Simulation summary

* FeMnCsS3 in C2221: HSE06 formation energy per atom -1.07 eV/atom
* Mg2BaN2 in P-3m1: r2SCAN theoretical density 4.52 g cm⁻³, decomposition energy ΔEd (compound minus competing phases) 71 meV atom⁻¹, cohesive energy 3.75 eV/atom
* Ba3PH3 in Pm-3m: r2SCAN+rVV10 formation energy per atom -0.62 eV/atom
* NaMgBe3F9 in R3: r2SCAN formation energy per atom -3.49 eV/atom
* In2Se2S in Cm: HSE06 theoretical min. direct gap 1.74 eV
* AuBaF in P21/m: PBE mean atomic volume 25.5 Å³/atom
* K2NiF4-type MgRb2F4: PBEsol, quasi-harmonic to first order αL (directional mean, 300 K, PBEsol) 26.7 ppm/°C, mode-averaged Grüneisen parameter at room temperature calculated with the PBEsol functional 1.43, PBEsol thermal pressure coefficient at room temperature 3.28 MPa/K
* Ba2YInTe5 in Cmc21: r2SCAN+rVV10 mean atomic volume 36.2 Å³/atom; vs measured: volume 35.49 Å³/atom (153 K, diffraction)
* cubic CuFe2O4 in Fd-3m: r2SCAN+rVV10 (remark: the magnetic order is undecided) magnetic moment per atom 0.14 μB per atom; vs measured: saturation moment per atom 0.186 μB (spinel, 0 K)
* lead iron tantalate in R3: r2SCAN largest atomic magnetic moment 3.87 μ_B, magnetization 0.00 T, energy advantage of parallel spin alignment over the best alternative arrangement -27 meV per magnetic atom; vs measured: Pb2FeTaO6 (alloy, R3m): ordered moment 3.08 μB (for Fe, 10 K, neutron powder diffraction)
* ZnRb2SiS4 in I-42m: HSE06 theoretical energy band gap 4.54 eV
* platinum(II) bromide in P21/c: HSE06 theoretical energy band gap 1.81 eV
* AgLiF4 in P21/c: r2SCAN mean atomic volume 12.4 Å³/atom
* Na2CsBP2 in I4/mmm, gap: HSE06, wavelength: 589, thickness: 500: r2SCAN with independent particles and HSE06's gap, where absorption reaches 1 per μm (remark: by direct transitions alone, 0.23 eV above the indirect gap) photon energy at which the absorption coefficient reaches 1 μm⁻¹ 2.92 eV
* CePbBa2O6 in I4/m: the free ion's multiplets effective magnetic moment of the free f ion at room temperature 0.00 μ_B
* Cu3LiI4 in P-43m: r2SCAN+rVV10 theoretical density 5.48 g cm⁻³, decomposition energy ΔEd (compound minus competing phases) 40 meV atom⁻¹, cohesive energy 2.93 eV/atom